Formula  Symmetry  System  Functional  Remark  Result  lab value
rhombohedral Al₅Ga₂P₄As₃  R3m  in the unit cell of Ga₂Al₅P₄Sb₃  PBEsol  -  calculated E_g^dir 0.780 eV  -
rhombohedral Sc₂B₂AlN₅  R3m  -  HISS  -  calculated E_g^dir 3.193 eV  -
Sc3TaO7  C2221  -  r2SCAN  -  calculated E_g^dir 4.104 eV  -
orthorhombic SrBa₂O₃  Cmcm  pressurized to 1.5 GPa  LDA  -  calculated E_g^dir 2.598 eV  -
Cd3HgSe2STe  Cm  -  HSE12  -  calculated E_g^dir 1.158 eV  -
tetragonal La₂SrTe₂F₄  I4/mmm  -  HSE06  -  calculated E_g^dir 1.359 eV  -
InAl4P5  Imm2  +2.25% shear strain between [100] and [001]  PBEsol  -  calculated E_g^dir 1.305 eV  -
monoclinic AlLaSe₂  P2₁  in the unit cell of LaGaSe₂  HSE06  -  calculated E_g^dir 1.039 eV  -
trigonal lanthanum oxyselenide (La₂O₂Se)  P3̄m1  -  optB88-vdW  -  calculated E_g^dir 2.732 eV  -
orthorhombic strontium scandate (SrSc₂O₄)  Ama2  -  LDA  -  calculated E_g^dir 3.574 eV  -
rhombohedral Ge₅SSe₃Te  R3m  -  HSE06  -  calculated E_g^dir 0.528 eV  -
orthorhombic Ag₂Sr₂AsPO₈  Amm2  +2% [010] uniaxial strain  DD-RSH-CAM  -  calculated E_g^dir 6.321 eV  -
monoclinic zirconium(IV) oxide  -  -  HSE06  -  calculated E_g^dir 5.217 eV  smallest direct gap 5.3 eV (monoclinic, electron energy loss spectroscopy)
trigonal SiBiSe₃  P3̄1m  -  LC-ωPBE  -  calculated E_g^dir 5.603 eV  -
trigonal HgPtS₂  P3m1  -  GW (G0W0@HSE06)  -  calculated E_g^dir 1.980 eV  -
triclinic Hg₅CdS₂Se₄  P1  -1% isotropic strain within the (001) plane  CAM-B3LYP  -  calculated E_g^dir 2.470 eV  -
F  P63/m  -  PBEsol+D3(BJ)  -  calculated E_g^dir 3.286 eV  -
trigonal TaTiLaO₆  P3̄1c  +0.5% isotropic strain within the (0001) plane  HSE06  -  calculated E_g^dir 5.260 eV  -
CaZn2Se3  P3m1  -  PBEsol  -  calculated E_g^dir 1.316 eV  -
tetragonal lithium aluminum diselenide (LiAlSe₂)  I4̄2d  -  GW (G0W0@HSE06)  -  calculated E_g^dir 4.763 eV  LiAlSe2 (Pna21): band gap 3.6 eV (powder, optical band gap)
cristobalite-type boron orthophosphate  I4̄  pressurized to 12 GPa  MS2  -  calculated E_g^dir 9.293 eV  -
tetragonal AlGa₂InAs₄  I4̄2m  -  HSE06  -  calculated E_g^dir 1.304 eV  -
rhombohedral BaB₂GeO₆  R3̄  -0.75% [0001] uniaxial strain  r2SCAN+D3(BJ)  -  calculated E_g^dir 5.128 eV  -
FrCs3Br4  Cmmm  -1.5% biaxial strain in the (010) plane  DD-RSH-CAM  -  calculated E_g^dir 7.455 eV  -
rhombohedral strontium hafnium oxide (SrHfO₃)  R3̄  -  r2SCAN  -  calculated E_g^dir 5.268 eV  SrHfO3 (Pnma): band gap 6.1 eV (film, spectroscopic ellipsometry)
tetragonal AlIn₃P₄  I4̄2m  -  r2SCAN+rVV10  -  calculated E_g^dir 1.711 eV  AlIn3P4 (alloy, P63mc): band gap 2.05 eV (nanostructure, 300 K, cathodoluminescence)
scheelite-type barium tungsten oxide  -  -1% isotropic strain within the (001) plane  PBEsol  -  calculated E_g^dir 4.782 eV  -
tetragonal Al₂Ga₂InAs₅  I4̄m2  -3% [110] uniaxial strain  r2SCAN  -  calculated E_g^dir 1.048 eV  -
Cd6S3Se2Te  P3m1  -  HISS  -  calculated E_g^dir 1.104 eV; reciprocal of the direction-averaged inverse hole effective mass 0.355 m₀  -
Li2CdGeSe2Te2  C2  -  HSE06  -  calculated E_g^dir 1.961 eV; reciprocal of the direction-averaged inverse hole effective mass 0.485 m₀  -
BaSiF  R-3m  -  vdW-DF3-opt2  doubtful: the gap is so narrow that the bands may be crossed or inverted  calculated E_g^dir 0.141 eV  -
rutile germanium(IV) oxide  -  -  HSE06  -  calculated E_g^dir 3.692 eV  band gap 4.68 eV (rutile, 10 K, optical absorption)